Sr2CdGeN (P21/m), on the lattice of Sr2ZnGeN
functional: PBEsol
bulk modulus: 66 GPa

MoS2 (R-3m)
functional: r2SCAN+rVV10
volume: 19.6 Å³/atom
observed: MoS2 (R3m): volume 17.68 Å³/atom (diffraction)